DFT results

r2SCAN predicts that Ti3NiAl2N (Fd-3m) has a volume of 12.9 Å³ per atom. As measured, Ti3NiAl2N (Fd-3m) has a volume of 13.12 Å³/atom (diffraction).